{"compound": "wolframite-type ScNbO4", "method": "r2SCANh", "calculated minimum direct energy gap [eV]": 4.97, "calculated band-gap energy (incl. SOC) [eV]": 4.92, "theoretical density [g/cm³]": 4.84, "energy relative to the most stable decomposition products [meV/atom]": -58, "experiment": "band gap = 4.8 eV (monoclinic wolframite-type, powder, UV-vis diffuse reflectance)"}
{"compound": "RbAlP", "space_group": "C2/m", "method": "DFT-HSE06", "calculated minimum direct energy gap [eV]": 1.61}
{"compound": "Mg2Si2As3P", "space_group": "C2", "method": "DFT-HSE06", "calculated minimum direct energy gap [eV]": 1.84, "theoretical density [g/cm³]": 3.29, "energy relative to the most stable decomposition products [meV/atom]": 3}
{"compound": "chalcopyrite CuGaS2", "method": "HSE06+D3", "calculated minimum direct energy gap [eV]": 2.34, "theoretical density [g/cm³]": 4.50, "energy relative to the most stable decomposition products [meV/atom]": -100, "experiment": "band gap = 2.38 eV (chalcopyrite, 298 K), density = 4.35 g/cm³ (chalcopyrite)"}
{"compound": "Cs2AgBiCl6 double perovskite", "space_group": "Fm-3m", "method": "DFT-HSE06", "calculated minimum direct energy gap [eV]": 3.86}
{"compound": "InAlO3", "space_group": "P63/mmc", "method": "DFT-HSE06", "calculated minimum direct energy gap [eV]": 4.44, "calculated band-gap energy (incl. SOC) [eV]": 4.11, "theoretical density [g/cm³]": 5.83, "energy relative to the most stable decomposition products [meV/atom]": 36}
{"compound": "SrCaP2", "space_group": "P-62m", "method": "DFT-HSE06", "calculated minimum direct energy gap [eV]": 1.83}
{"compound": "AlCrCl6", "space_group": "C2", "method": "r2SCAN+U", "calculated minimum direct energy gap [eV]": 2.91}
{"compound": "CsMg4P3", "space_group": "P4/mmm", "method": "HSEsol", "calculated minimum direct energy gap [eV]": 2.02, "calculated band-gap energy (incl. SOC) [eV]": 1.95, "theoretical density [g/cm³]": 2.73, "energy relative to the most stable decomposition products [meV/atom]": 2}
{"compound": "Al4SnO8", "space_group": "C2/m", "method": "DFT-HSE06", "calculated minimum direct energy gap [eV]": 5.61, "theoretical density [g/cm³]": 4.30, "energy relative to the most stable decomposition products [meV/atom]": 31}
{"compound": "GeSi3O8", "space_group": "P3221", "method": "DFT-HSE06", "calculated minimum direct energy gap [eV]": 7.03, "calculated band-gap energy (incl. SOC) [eV]": 6.97}
{"compound": "Cs3P2", "space_group": "C2/c", "method": "HSEsol", "calculated minimum direct energy gap [eV]": 0.36, "theoretical density [g/cm³]": 4.15, "energy relative to the most stable decomposition products [meV/atom]": 20}
{"compound": "YSbO4", "space_group": "P21/c", "method": "DFT-r2SCAN", "calculated minimum direct energy gap [eV]": 2.75}
{"compound": "InSnTe", "space_group": "R-3m", "method": "DFT-HSE06", "calculated minimum direct energy gap [eV]": 0.35}
{"compound": "CsSmO2", "space_group": "P63/mmc", "method": "DFT-HSE06", "remark": "4f levels left out", "calculated minimum direct energy gap [eV]": 4.36}
{"compound": "thortveitite-type Cd2As2O7", "method": "PBE0", "calculated minimum direct energy gap [eV]": 4.93, "calculated band-gap energy (incl. SOC) [eV]": 4.46, "theoretical density [g/cm³]": 5.31, "energy relative to the most stable decomposition products [meV/atom]": -5}
{"compound": "PbSc2S4", "space_group": "Pnma", "method": "DFT-HSE06", "calculated minimum direct energy gap [eV]": 2.61}
{"compound": "Al6IrO12", "space_group": "R-3", "method": "DFT-HSE06", "calculated minimum direct energy gap [eV]": 1.78}
{"compound": "BaAg2O2", "space_group": "I41/amd", "method": "DFT-HSE06", "calculated minimum direct energy gap [eV]": 3.09, "theoretical density [g/cm³]": 6.78, "energy relative to the most stable decomposition products [meV/atom]": 14}
{"compound": "SnP2S6", "space_group": "R3", "method": "DFT-HSE06", "calculated minimum direct energy gap [eV]": 2.37}
{"compound": "SrLaFeSnO6", "space_group": "Pc", "method": "r2SCAN+U", "calculated minimum direct energy gap [eV]": 2.80}
{"compound": "Cd3BeS4", "space_group": "I-42m", "method": "DFT-HSE06", "calculated minimum direct energy gap [eV]": 2.75}
{"compound": "Sr2ZnTeO6", "space_group": "C2/m", "method": "DFT-HSE06", "calculated minimum direct energy gap [eV]": 3.51, "calculated band-gap energy (incl. SOC) [eV]": 3.52, "experiment": "band gap = 4.14 eV (powder, 298 K, diffuse reflectance)"}
{"compound": "RuSi2", "space_group": "Cmce", "method": "DFT-HSE06", "calculated minimum direct energy gap [eV]": 1.14, "calculated band-gap energy (incl. SOC) [eV]": 1.12}